Simulation summary

We ran SevenNet-l3i5 (machine-learned potential) on PtAgSrSi2 (I-4m2) and found that its V/N is 19.2 Å^3/atom.
When WNb2HfO10 (P4mm) is calculated with r²SCAN, the V/N is 14.4 Å^3/atom.
We ran PET-OMAD-S (machine-learned potential) on CdHg4S5 (I-4m2) and found that its V/N is 25.2 Å^3/atom.
We ran r²SCAN on Ca2CdMgO4 (R3m) and found that its V/N is 15.9 Å^3/atom.
We ran CHGNet 0.3.0 (machine-learned potential) on T′-phase CuLa2O4 (-1.5% equibiaxial strain in (100)) and found that its V/N is 14.4 Å^3/atom. Experiment gives unstrained CuLa2O4 (Cmce) a volume of 13.58 Å³/atom (diffraction).
When CoTeO (P4/nmm) is calculated with r²SCAN (remark: doubtful), the V/N is 18.2 Å^3/atom.
When antiperovskite SnSc3C is calculated with TM, the V/N is 18.3 Å^3/atom.
When Y3CoNi2 (P4/mmm) is calculated with BEEF-vdW, the V/N is 19.4 Å^3/atom.
When AlMg3 (Fmmm) is calculated with rMS-RPBEl, the V/N is 21.5 Å^3/atom.
We ran r²SCAN on SnMgSe2 (R-3m) (P = 2 GPa) and found that its V/N is 23.3 Å^3/atom.
When L10 PtCr (P4/mmm) is calculated with DFT-LDA, the V/N is 13.0 Å^3/atom.
When ScIn3 (Fm-3m) is calculated with r2SCAN+SOC, the V/N is 24.2 Å^3/atom. As measured, ScIn3 (Pm-3m) has a volume of 22.18 Å³/atom (diffraction).
We ran HSE on IrLaSb2 (P4/nmm) and found that its V/N is 24.6 Å^3/atom.
When RbAsCl2F2 (C2) is calculated with PET-MAD-S 1.6 (machine-learned potential), the V/N is 29.3 Å^3/atom.
We ran HSE06+D3 on Te4AsP3Cl4 (P3m1) and found that its V/N is 27.3 Å^3/atom.
We ran PET-OMat-S (machine-learned potential) on Mg2SeTe (P4/mmm) and found that its V/N is 23.9 Å^3/atom.
We ran r²SCAN on AlLaSe2 (Pmn2_1) and found that its V/N is 24.5 Å^3/atom.
When Na3Fr2Br2Cl3 (Cm) is calculated with r²SCAN, the V/N is 33.2 Å^3/atom.
We ran BLYP on HfAu2 (I4/mmm) and found that its V/N is 19.8 Å^3/atom.
We ran PET-OMat-S (machine-learned potential) on Ba2CoGe (Cm) and found that its V/N is 34.4 Å^3/atom.
When InBPSb (Pmm2) is calculated with r²SCAN, the V/N is 21.4 Å^3/atom.
When RhSb (P6_3/mmc) is calculated with HSE, the V/N is 18.8 Å^3/atom. When RhSb (Pnma) is measured, the volume is 18.26 Å³/atom (diffraction).
We ran MACE-MPA-0 (machine-learned potential) on Ge3Si7 (I-4m2) and found that its V/N is 21.2 Å^3/atom.
We ran HSE on Pb5Hg2S6Se (Imm2) and found that its V/N is 33.3 Å^3/atom.